Calculated properties

| compound | symmetry | case | theory | remark | result | measured |
|---|---|---|---|---|---|---|
| aluminum titanium oxide Al2Ti2O7 | #15 | +2.25% uniaxial strain along [001] | DFT (r2SCAN) | - | cell parameter a 7.049 angstrom; b lattice parameter 7.791 angstrom; c 10.50 angstrom; calculated density 3.250 g/cm^3; mean NN distance 1.789 angstrom; minimum first-shell distance around O 1.760 angstrom | - |
| IrNiSi4 | R-3m | +1.6% uniaxial strain along [0001] | DFT (r2SCAN) | - | density of states N(E) averaged over approximately EF ± 0.2 eV 0.185 states/eV per atom | - |
| Pb2CoNbO6 | Fm-3m | - | CAM-B3LYP | - | calculated Eg 6.1 eV | - |
| VNbTaO6 | P42nm | - | DFT (r2SCAN) | not the ground state | net spin moment 0.3 μ_B/atom | - |
| Hf-Ti-In compound Hf3Ti2In3 | #71 | - | hybrid DFT (HSE06) | - | atomic volume 20 Å3/atom | - |
| strontium pyroniobate (Sr2Nb2O7) | #12 | - | DFT-PBEsol | - | calculated minimum direct band gap 4.179 eV | Sr2Nb2O7 (layered perovskite, Cmc21): band gap = 3.87 eV (powder, UV-vis diffuse reflectance spectroscopy) |
| Ga2CuPS2 | #119 | - | r2SCANh | - | calculated minimum direct band gap 1.467 eV | - |
| zinc titanium oxide ZnTi2O4 | #63 | on the lattice of ZnAl2O4 | DFT (r2SCAN) | - | mean NN distance 1.950 angstrom; Ti-site bond length averaged over the 6 nearest neighbours 1.966 angstrom | - |
| AlMo4GeC2 | #187 | +2.4% biaxial strain in the (10-10) plane, other dimensions held | HSEsol | - | density of states N(E) averaged over approximately EF ± 0.2 eV 0.457 states/eV per atom; strain energy 24.44 meV per atom; mean in-plane stress σ∥ (positive = tensile) 11.86 GPa | - |
| Mg2HgZnS4 | R3m | - | MACE-MPA-0 (machine-learned potential) | - | lowest zone-centre optic mode frequency (negative when imaginary) 35.38 cm-1 | - |
| pyrite-type platinum dibismuthide | - | - | rev-vdW-DF2 | - | density of states N(E) averaged over approximately EF ± 0.4 eV 0.426 states/eV per atom | - |
| CeIrSn3 | I4mm | on the lattice of CeIrGe3 | hybrid DFT (HSE06) | - | net spin moment 0.2 μ_B/atom | - |